Y4Al2O9 (P21/c), (20-1) surface, ending in Y4Al2O9 over Y4Al2O9, from the bulk band edges by r2SCAN meta-GGA => ionization energy 5.94 eV
(110)-oriented MgBeSe₂ surface (I4̄2d), Se termination above MgBe, from the bulk band edges by r2SCAN meta-GGA => ionization energy 6.22 eV
(100)-oriented SrY₂O₄ surface (Pnma), a half-occupied layer of Sr termination above O, from the bulk band edges by r2SCAN meta-GGA => ionization energy 3.84 eV
(100)-oriented B1 CdS surface, CdS termination above CdS, from the bulk band edges by HSE06 hybrid DFT => ionization energy 5.78 eV; vs expt.: CdS (P63mc): ionisation energy = 7.26 eV (photoemission)
(211)-oriented GeF₂ surface (Pnma), a half-occupied layer of F termination above F, a half-occupied layer of Ge, a half-occupied layer of F and F, from the bulk band edges by HSE06 hybrid DFT => ionization energy 8.06 eV
(011̄)-oriented MgV₄O₁₀ surface (P1̄), VO termination above O, from the bulk band edges by HSE06 hybrid DFT => ionization energy 7.75 eV
(101̄4)-oriented TlBe₂(BO₃)F₂ surface (R32), O termination above Be, from the bulk band edges by r2SCAN meta-GGA => ionization energy 7.59 eV
(001)-oriented BaSrNb₄O₁₂ surface (P4/mmm), a half-occupied layer of SrO₂ termination above Nb₂O₄, from the bulk band edges by HSE06 hybrid DFT => ionization energy 6.68 eV
Bi3O2Se3 (I4/mmm), (001) surface, ending in Se over Bi, from the bulk band edges by HSE06 hybrid DFT => ionization energy 5.32 eV
(001)-oriented C₁₂H₁₀Cl₃N₂Sb surface (P1̄), Cl termination above H₂Cl, from the bulk band edges by HSE06 hybrid DFT => ionization energy 6.59 eV
(011̄2)-oriented Cs₃Zr₇BCl₂₀ surface (R3̄c), 2 Cl termination above Zr, from the bulk band edges by r2SCAN+rVV10 => ionization energy 4.94 eV
(21̄0)-oriented ZnIn₃AsTe₄ surface (P1), ZnIn₃AsTe₃ termination above Te, from the bulk band edges by HSE06 hybrid DFT => ionization energy 5.59 eV